Nb-Rh compound NbRh3 (space group No. 221)
functional: DFT-HSE06
isotropic modulus of rigidity: 173 GPa
isotropic Young's modulus: 432 GPa
isotropic transverse contraction ratio: 0.250
elastic modulus C11: 466 GPa
elastic modulus C12: 199 GPa
elastic modulus C13: 199 GPa

rhombohedral Bi (space group No. 166)
functional: BEEF-vdW
isotropic modulus of rigidity: 11.5 GPa
isotropic Young's modulus: 29.8 GPa
isotropic transverse contraction ratio: 0.299
elastic modulus C11: 59.1 GPa
elastic modulus C12: 19.8 GPa
elastic modulus C13: 16.8 GPa
lab value: shear modulus = 12.4 GPa (rhombohedral), Young's modulus = 32 GPa (rhombohedral), Poisson's ratio = 0.33 (α-As type), C11 = 63.7 GPa (trigonal, single crystal, 298 K, adiabatic), C12 = 24.9 GPa (single crystal, 295 K), C13 = 24.7 GPa (single crystal, 295 K)

rock-salt LaS
functional: DFT-PBE
isotropic modulus of rigidity: 39.6 GPa
isotropic Young's modulus: 102 GPa
isotropic transverse contraction ratio: 0.289
elastic modulus C11: 192 GPa
elastic modulus C12: 25.3 GPa
elastic modulus C13: 25.3 GPa

strontium cobalt oxide (Sr2Co2O5) (space group No. 46)
functional: r²SCAN0
isotropic modulus of rigidity: 59.1 GPa
isotropic Young's modulus: 153 GPa
isotropic transverse contraction ratio: 0.295
elastic modulus C11: 194 GPa
elastic modulus C12: 102 GPa
elastic modulus C13: 84.1 GPa

cesium manganese bromide (CsMnBr3) (space group No. 194)
functional: AM05
isotropic modulus of rigidity: 4.59 GPa
isotropic Young's modulus: 12.1 GPa
isotropic transverse contraction ratio: 0.312
elastic modulus C11: 18.8 GPa
elastic modulus C12: 6.3 GPa
elastic modulus C13: 3.6 GPa

NaLiHSiB3O8 (space group P21/c)
functional: revPBE+D3
isotropic modulus of rigidity: 35.8 GPa
isotropic Young's modulus: 90.8 GPa
isotropic transverse contraction ratio: 0.269
elastic modulus C11: 131 GPa
elastic modulus C12: 40.9 GPa
elastic modulus C13: 18.8 GPa

YAB (Al3B4O12Y) (space group No. 155)
functional: DFT-PBEsol
isotropic modulus of rigidity: 84.0 GPa
isotropic Young's modulus: 221 GPa
isotropic transverse contraction ratio: 0.313
elastic modulus C11: 397 GPa
elastic modulus C12: 205 GPa
elastic modulus C13: 97.2 GPa
lab value: C11 = 404.7 GPa (295 K, ultrasonic pulse-echo), C12 = 211.4 GPa (295 K, ultrasonic pulse-echo), C13 = 97.5 GPa (295 K, ultrasonic pulse-echo)

GdAl2 (space group Fd-3m)
functional: BLYP
isotropic modulus of rigidity: 47.4 GPa
isotropic Young's modulus: 115 GPa
isotropic transverse contraction ratio: 0.210
elastic modulus C11: 137 GPa
elastic modulus C12: 30.5 GPa
elastic modulus C13: 30.5 GPa
lab value: C11 = 169.3 GPa (4 K, measured elastic constants), C12 = 34.92 GPa (4 K, measured elastic constants)

scheelite-type PbWO4 (space group I41/a)
functional: r²SCAN0
isotropic modulus of rigidity: 27.1 GPa
isotropic Young's modulus: 72.9 GPa
isotropic transverse contraction ratio: 0.345
elastic modulus C11: 118 GPa
elastic modulus C12: 74.3 GPa
elastic modulus C13: 55.5 GPa

siderite (FeCO3) (space group R-3c)
functional: DFT-PBE
isotropic modulus of rigidity: 41.6 GPa
isotropic Young's modulus: 110 GPa
isotropic transverse contraction ratio: 0.329
elastic modulus C11: 205 GPa
elastic modulus C12: 99.3 GPa
elastic modulus C13: 67.9 GPa
lab value: shear modulus = 51 GPa (siderite, isotropic polycrystalline average), Poisson's ratio = 0.32 (siderite), C11 = 229 GPa (by Brillouin spectroscopy), C12 = 112 GPa (by Brillouin spectroscopy), C13 = 75 GPa (by Brillouin spectroscopy); FeCO3 (siderite, R-3c): Young's modulus = 125 GPa (film, 298 K, average, polycrystalline corrosion scale grown on carbon steel, Vickers micro-indentation)

cubic perovskite CaF3Rb
functional: RPBE
isotropic modulus of rigidity: 23.5 GPa
isotropic Young's modulus: 58.8 GPa
isotropic transverse contraction ratio: 0.253
elastic modulus C11: 80.3 GPa
elastic modulus C12: 19.5 GPa
elastic modulus C13: 19.5 GPa
lab value: shear modulus = 27.28 GPa (perovskite, 298 K, Hill average of measured single-crystal constants, ultrasonic pulse), Poisson's ratio = 0.27 (perovskite, 298 K, Hill average of measured single-crystal constants, ultrasonic pulse)

rock-salt AgCl
functional: DFT-r2SCAN
isotropic modulus of rigidity: 8.49 GPa
isotropic Young's modulus: 24.1 GPa
isotropic transverse contraction ratio: 0.422
elastic modulus C11: 71.1 GPa
elastic modulus C12: 41.4 GPa
elastic modulus C13: 41.4 GPa
lab value: shear modulus = 8.1 GPa (rock salt, 300 K, Hill average of single-crystal constants, ultrasonic pulse), Young's modulus = 20 GPa, Poisson's ratio = 0.4 (face centered cubic), C11 = 59.6 GPa (cubic, single crystal, 298 K), C12 = 39.1 GPa (at a low temperature, from ultrasonic speeds of sound, on a single crystal)

413 MAX phase AlN3Ti4
functional: HSEsol
isotropic modulus of rigidity: 177 GPa
isotropic Young's modulus: 423 GPa
isotropic transverse contraction ratio: 0.197
elastic modulus C11: 475 GPa
elastic modulus C12: 123 GPa
elastic modulus C13: 120 GPa
lab value: shear modulus = 127 GPa (polycrystal, under 1 vol% TiN), Young's modulus = 310 GPa (polycrystal, 295 K, ultrasonic pulse-echo), Poisson's ratio = 0.22

magnesium iron oxide (MgFe2O4) (space group No. 74)
functional: r²SCANh
isotropic modulus of rigidity: 86.5 GPa
isotropic Young's modulus: 225 GPa
isotropic transverse contraction ratio: 0.303
lab value: MgFe2O4 (alloy, Fd-3m): shear modulus = 80.1 GPa (ultrasonics at 300 MPa)

fcc Ca
functional: HSEsol
isotropic modulus of rigidity: 10.0 GPa
isotropic Young's modulus: 25.2 GPa
isotropic transverse contraction ratio: 0.258
elastic modulus C11: 23.2 GPa
elastic modulus C12: 14.5 GPa
elastic modulus C13: 14.5 GPa
lab value: shear modulus = 7.36 GPa (fcc, 298 K, annealed), Young's modulus = 20 GPa (fcc), Poisson's ratio = 0.31 (fcc, polycrystal), C11 = 22.8 GPa (single crystal), C12 = 18.22 GPa (inelastic neutron scattering)

Be (space group No. 194)
functional: DFT-PBE
isotropic modulus of rigidity: 158 GPa
isotropic Young's modulus: 332 GPa
isotropic transverse contraction ratio: 0.0522
elastic modulus C11: 315 GPa
elastic modulus C12: 28.8 GPa
elastic modulus C13: 11.6 GPa
lab value: shear modulus = 150 GPa (polycrystal), Young's modulus = 289 GPa (I-70A commercial grade), Poisson's ratio = 0.08, C11 = 299.4 GPa (hexagonal, single crystal, 75 K), C12 = 26.7 GPa (hcp, single crystal, 298 K), C13 = 14 GPa (single crystal, 300 K)

monoclinic ZrO2 (space group P21/c)
functional: B3LYP
isotropic modulus of rigidity: 93.3 GPa
isotropic Young's modulus: 243 GPa
isotropic transverse contraction ratio: 0.302
elastic modulus C11: 346 GPa
elastic modulus C12: 158 GPa
elastic modulus C13: 115 GPa
lab value: shear modulus = 97 GPa (baddeleyite), Young's modulus = 250 GPa (monoclinic), Poisson's ratio = 0.3 (monoclinic, ceramic)

zinc oxide (ZnO)
functional: rev-vdW-DF2
isotropic modulus of rigidity: 40.7 GPa
isotropic Young's modulus: 111 GPa
isotropic transverse contraction ratio: 0.364
elastic modulus C11: 194 GPa
elastic modulus C12: 115 GPa
elastic modulus C13: 99.4 GPa
lab value: shear modulus = 45.5 GPa (298 K, isotropic average from single-crystal elastic constants), Young's modulus = 125 GPa (polycrystal, 298 K), Poisson's ratio = 0.34, C11 = 207 GPa (300 K), C12 = 121.1 GPa (single crystal), C13 = 105.1 GPa (zincite, single crystal, 298 K)

Ga5Gd3O12 garnet
functional: r²SCAN+D4
isotropic modulus of rigidity: 87.5 GPa
isotropic Young's modulus: 225 GPa
isotropic transverse contraction ratio: 0.288
elastic modulus C11: 290 GPa
elastic modulus C12: 121 GPa
elastic modulus C13: 121 GPa
lab value: shear modulus = 88.3 GPa (garnet, 298 K, Hill average of single-crystal stiffnesses), Young's modulus = 226.2 GPa (garnet, 298 K, Hill average of single-crystal stiffnesses), Poisson's ratio = 0.28 (garnet, single crystal, average from measured elastic constants, Brillouin scattering), C11 = 287 GPa (garnet), C12 = 114.9 GPa (garnet, single crystal, 293 K, sample labelled [100])

AlSb (space group F-43m)
functional: PBE0
isotropic modulus of rigidity: 33.3 GPa
isotropic Young's modulus: 83.6 GPa
isotropic transverse contraction ratio: 0.255
elastic modulus C11: 88.1 GPa
elastic modulus C12: 41.2 GPa
elastic modulus C13: 41.2 GPa
lab value: shear modulus = 33 GPa (polycrystal, 298 K), Young's modulus = 79.4 GPa (zincblende, isotropic polycrystal average), Poisson's ratio = 0.268 (isotropic average of measured elastic constants), C11 = 89.4 GPa (cubic ZnS structure), C12 = 43.41 GPa (zinc blende, 300 K)

perovskite F3MgNa (space group No. 62)
functional: PBE+D3
isotropic modulus of rigidity: 43.1 GPa
isotropic Young's modulus: 108 GPa
isotropic transverse contraction ratio: 0.251
elastic modulus C11: 136 GPa
elastic modulus C12: 41.9 GPa
elastic modulus C13: 50.0 GPa
lab value: shear modulus = 46.7 GPa (orthorhombic perovskite, single crystal, 298 K, isotropic average)

FeGeH6O6 (space group No. 1)
functional: DFT (LDA)
isotropic modulus of rigidity: 63.4 GPa
isotropic Young's modulus: 160 GPa
isotropic transverse contraction ratio: 0.265

CInZr2 MAX phase
functional: revPBE+D3
isotropic modulus of rigidity: 92.8 GPa
isotropic Young's modulus: 225 GPa
isotropic transverse contraction ratio: 0.214
elastic modulus C11: 269 GPa
elastic modulus C12: 66.7 GPa
elastic modulus C13: 66.5 GPa

rutile F2Fe (space group No. 136)
functional: HSEsol
isotropic modulus of rigidity: 36.3 GPa
isotropic Young's modulus: 98.6 GPa
isotropic transverse contraction ratio: 0.356
elastic modulus C11: 131 GPa
elastic modulus C12: 101 GPa
elastic modulus C13: 96.7 GPa
lab value: C11 = 126.5 GPa (1.5 K), C12 = 92.75 GPa (298 K), C13 = 93.04 GPa (1.5 K)